Simulation summary

1. (11-20) Al1 Cu4 Pt3 surface in R3m, No. 160, 5.4 Å film: DFT (PBEsol) calculated band gap 0.00 eV
2. (11-20) As1 Au1 La1 surface in P6_3/mmc, No. 194, 4.4 Å film: HSE06 hybrid DFT calculated band gap 0.00 eV
3. B1 O3 Sb1 in P-1, No. 2: HSE03 calculated band gap 3.90 eV
4. Al1 Mg1 Sc1 Y1 in F-43m, No. 216: HSE06 hybrid DFT calculated band gap 0.00 eV
5. Cd1 Hg4 Mg1 Te8 Zn2 in Cm, No. 8: HSE06 hybrid DFT calculated band gap 0.72 eV
6. (111) L12 CoPt3 surface, 11.1 Å film: DFT (PBEsol) calculated band gap 0.00 eV
7. Mo1 Se2 Te2 W1 in Cm, No. 8, free-standing 2D crystal, 2 layers: evGW0@PBEsol calculated band gap 1.62 eV
8. (110) Cu5 Ta1 surface in P4/mmm, No. 123, 3.8 Å film: DFT (PBEsol) calculated band gap 0.00 eV
9. (100) Cu1 Sb2 U1 surface in P4/nmm, No. 129, 4.3 Å film: DFT-LDA calculated band gap 0.00 eV
10. In4 Ti5, (110) thin film, about 7 Å thick, with Sn for the outermost In: SCAN+rVV10 calculated band gap 0.00 eV
11. CoNi3Cu3 in R3m: GAM calculated band gap 0.00 eV
12. IrAsTe in Pmn21, (100) surface, 17.7 Å film: r2SCAN meta-GGA calculated band gap 0.00 eV
13. (100) Ag2 Ga1 Zn8 surface in C2/m, No. 12, 13.4 Å film: HSE12 calculated band gap 0.00 eV
14. Ta4Cr, (100) film, about 7 Å thick ({210} on the underlying cubic axes), with Nb for the outermost Ta: r2SCAN meta-GGA calculated band gap 0.00 eV
15. (11-20) Ga2 In2 S1 Te3 surface in R3m, No. 160, 4.1 Å film: HISS calculated band gap 1.22 eV
16. Be2 P2 Sr1 in I4/mmm, No. 139: HSE06 hybrid DFT calculated band gap 1.31 eV
17. TiIrGe in Pnma: r²SCAN+D3(BJ) calculated band gap 0.00 eV; vs lab value: band gap 0 eV (a metal, no gap)
18. (100) Br2 Cl4 Pd1 Tl2 surface in I4/mmm, No. 139, 10.4 Å film: HSE06 hybrid DFT calculated band gap 1.72 eV
19. NbV2W3Mo6 in Cmmm, (010) surface, 9.4 Å film: HSE06 hybrid DFT calculated band gap 0.00 eV
20. (100) Be1 Ca2 N2 surface in I4/mmm, No. 139, 7.0 Å film: HSE06 hybrid DFT calculated band gap 0.00 eV
21. (110) Ag1 Mg2 Y1 surface in F-43m, No. 216, 9.9 Å film: HSE06 hybrid DFT calculated band gap 0.00 eV
22. F1 Nb1 O3 Rb2, (100) thin film, about 10 Å thick, with K for the outermost Rb: DFT (PBEsol) calculated band gap 0.75 eV
23. (110) Fe1 Nb2 Pd1 surface in P4/mmm, No. 123, 4.0 Å film: HSE06 hybrid DFT calculated band gap 0.00 eV
24. Ga3 In5 S2 Se4 Te2 in Pm, No. 6: HSE06+D3 calculated band gap 1.40 eV
25. Cu2 Li1 P2 Y1, (10-10) thin film, about 14 Å thick: HSE06 hybrid DFT calculated band gap 0.00 eV
26. Pt3Ni in I4/mmm: HSE06 hybrid DFT calculated band gap 0.00 eV
27. Cd1 Cu3 O6 Sn2 in P4mm, No. 99: r²SCAN+rVV10 calculated band gap 0.00 eV
28. Pb1 S2 in Pa-3, No. 205: HSE06 hybrid DFT calculated band gap 1.49 eV
29. In3 Te1 in P4/mmm, No. 123: OFR2 calculated band gap 0.00 eV
30. RbAu3Si in R3m, (11-20) surface, 10.2 Å film: DFT-LDA calculated band gap 0.00 eV
31. KHS in R3m, (11-20) surface, 4.9 Å film: HSE06 hybrid DFT calculated band gap 4.14 eV
32. (11-20) Al2 P1 Sb1 surface in R3m, No. 160, 10.3 Å film: DFT (PBEsol) calculated band gap 0.41 eV